First-principles data

compound	symmetry	system	measured	functional	remark	theoretical energy gap [eV]
KNbSe2	P63/mmc	-	-	PBEsol	-	0.7
InBiPI	-	freestanding sheet	-	r²SCAN	-	0.0
CSi2	P-3m1	+1.5% uniaxial strain along [11-20]	-	PBEsol	-	0.0
zirconium disulfide (ZrS2)	Pca21	-	ZrS2 (P-3m1): band gap 1.82 eV	WC	-	0.8
ordered Hf0.75Zr0.25O2	P-4m2	-	-	LDA	-	4.3
BaSrRu2O6	Amm2	(001) biaxial strain, ε = +2.4%	-	revTPSS	-	0.0
Ta2Nb2AsBi3	C2	-1% biaxial strain in the (001) plane	-	PBE	-	0.0
InGa3S4	P3m1	-1% biaxial strain in the (0001) plane	-	PBEsol+D3(BJ)	-	1.5
zinc metasilicate ilmenite	-	-	-	PBEsol+D3(BJ)	-	4.2
Co3Au3Sn2	R3m	at 4 GPa	-	optB88-vdW	-	0.0
ZrW3O8	P1	using the Hf3ZrO8 cell parameters	-	PBEsol	-	0.0
Pb3Zr2Te7	I4/mmm	-	-	PBEsol	-	0.0
CoAl	R-3m	+0.5% biaxial strain in the (0001) plane	unstrained CoAl (Pm-3m): band gap 0 eV (metallic, no gap)	LDA	-	0.0
CsRbPb2I6	P4/mmm	-	-	HSE06	-	1.9
GeSi8C	Imm2	+1.12% [010]/[100] shear strain	-	GFN1-xTB (tight binding)	-	0.2
In4GaP4As	Cm	+2% biaxial strain in (001), no Poisson relaxation	-	HSE06@PBE	doubtful: the k-mesh, or the interpolation on it, may be too coarse	1.0
Pb2NbRuO6	P4/mmm	-1.5% biaxial strain in the (001) plane	-	PBE	-	0.0
GeLaYO4	I4mm	-	-	PBE	-	0.6
1T-SnSSe	-	-	SnSSe (alloy, P-3m1): band gap 1.59 eV (nanostructure, diffuse reflectance)	GW (G0W0 from PBE)	-	1.3
Bi2FeAlO6	Pmm2	+2% biaxial strain in the (001) plane	-	LDA	not the ground state	0.6
HfSi4C5	I-4	using the GeSi4C5 cell parameters	-	PBE	-	1.8
Sn2PtSSe5	-	freestanding sheet, isotropic in-plane strain of +4.5%	-	PBE0@PBE	-	2.5
Rb2AgInCl6 double perovskite	Fm-3m	-1.5% biaxial strain in (001), no Poisson relaxation	-	HSE06@PBE	-	2.3
HfZr3S8	C222	-	-	HSE06@PBE	-	1.4